First-principles data

monoclinic BaAl2ZrO6 (P21/c, #14) / MACE-MPA-0 (machine-learned potential) / volume 14 Å^3/atom
trigonal HfPtS3Te (P3m1, #156), uniaxial strain ε = +4.5% along [0001] / LDA (remark: doubtful: the gap is so narrow that the bands may be crossed or inverted) / theoretical lowest direct bandgap 0.812 eV
rhombohedral CdSc4Sb4Se (R3m, #160) / r2SCAN / volume 35 Å^3/atom
Zn2SbPO6 (Cmcm) / PET-OMat-S (machine-learned potential) (remark: without LO-TO splitting) / highest optical phonon frequency at Γ 1100 cm⁻¹
WSn2S4Se2 (P3m1), on the lattice of WV2S4Se2 / LDA / D(E) averaged from about 0.2 eV below to about 0.2 eV above E_F 0.215 states/eV per atom
L12 Ni3In, spin polarisation off / TPSS (remark: doubtful: it includes the strain energy of another functional's geometry) / ΔE relative to the ferromagnetic (FM) start 9.82 meV per Ni atom
cubic MnCo2Pb (Fm-3m, #225) / r2SCAN / mass density 11.22 g cm⁻³ / mean nearest-neighbour distance 2.634 Å / lattice parameter a 6.083 Å / average distance from the Pb site to its 8 nearest neighbors 2.634 Å
rhombohedral B5N2PAs2 (R3m, #160) / MACE-MPA-0 (machine-learned potential) / elastic stiffness c11 54.51 GPa / elastic stiffness c12 340.1 GPa / elastic stiffness c13 114.4 GPa / elastic stiffness c33 483.4 GPa / elastic stiffness c44 74.64 GPa
hexagonal BaPdS3 (P63/mmc, #194) / PBEsol / volume 22 Å^3/atom
monoclinic NiVO4 (P2/c, #13) / r2SCAN / D(E) averaged from about 0.4 eV below to about 0.4 eV above E_F 0.303 states/eV per atom / spin polarization around the Fermi energy 79.77 % / largest atomic spin magnetic moment 0.931 Bohr magnetons
orthorhombic Au3Cu (Pmmn, #59) / HSE06 (remark: doubtful: the k-mesh, or the interpolation on it, may be too coarse) / D(E) averaged from about 0.2 eV below to about 0.2 eV above E_F 0.251 states/eV per atom
tetragonal Na2H4InO4Br (P4/nmm, #129) / LDA (remark: doubtful) / hole conductivity effective mass (directional harmonic mean) 4.266 m_0
Ru3Cu2Co7 (P3m1) / PBEsol / mass density 10.19 g cm⁻³ / mean nearest-neighbour distance 2.469 Å / lattice parameter a 2.562 Å / c 24.15 Å / average distance from the Cu site to its 12 nearest neighbors 2.539 Å
tetragonal SrNiMnGe2 (I-4m2, #119), constrained to the SrPdMnGe2 lattice / PBEsol / theoretical VBM–CBM gap 0.0 eV
monoclinic GaSc3N4 (C2/m, #12) / r2SCAN / volume 11 Å^3/atom
cubic CdSe2 (Fm-3m, #225) / rSCAN / D(E) averaged from about 0.2 eV below to about 0.2 eV above E_F 0.718 states/eV per atom / average electron speed at the Fermi level 7.415 10⁵ m/s
rhombohedral Lu5CuSe6S2 (R3m, #160) / PET-MAD-S 1.6 (machine-learned potential) / lowest Γ-point phonon frequency excluding acoustic modes (imaginary reported as negative) 46.13 cm⁻¹
Ta3Cr2 (I4/mmm), +2.4% biaxial strain in the (001) plane / PBEsol / D(E) averaged from about 0.2 eV below to about 0.2 eV above E_F 1.103 states/eV per atom / energy relative to the unstrained structure 18.80 meV atom⁻¹ / mean in-plane stress σ_∥ (positive = tensile) 8.244 GPa
orthorhombic LiCuAlGaSe4 (Ama2, #40) / PBEsol+D3(BJ) (remark: doubtful: it includes the strain energy of another functional's geometry) / ΔE vs. I-4 order 0.465 meV atom⁻¹
pyrite-type titanium dioxide / HSE06 / theoretical lowest direct bandgap 3.241 eV / hole conductivity effective mass (directional harmonic mean) 0.778 m_0 / median photon energy hν for optical transitions 6.013 eV [experiment: TiO2 (anatase, I41/amd): smallest direct gap 3.98 eV (experiment quoted from earlier work), hole mass 0.8 m_e]
monoclinic molybdenum ditelluride (P21/m, #11) / r²SCAN+D3(BJ) / lattice parameter a 6.321 Å / unit-cell parameter b 3.495 Å / c 13.99 Å / mass density 7.555 g cm⁻³ / mean nearest-neighbour distance 2.733 Å / ∠(a, c) of the conventional cell 92.89 ° [experiment: a = 6.339, b = 3.466, c = 13.844 Å (1T' monoclinic, X-ray diffraction, on the paper's own axes), density 7.67 g/cm³ (β, monoclinic)]
tetragonal ZnCdTe2 (P-4m2, #115) / LMBJ / hole conductivity effective mass (directional harmonic mean) 0.330 m_0
rhombohedral LaInSe2 (R3m, #160) / vdW-DF / hole conductivity effective mass (directional harmonic mean) 0.349 m_0
tetragonal CrZn (P4/nmm, #129), moments alternating up-down-up-down / LDA / largest atomic spin magnetic moment 0.000 Bohr magnetons / total energy with respect to the solution started from parallel spins 0.000 meV per Cr atom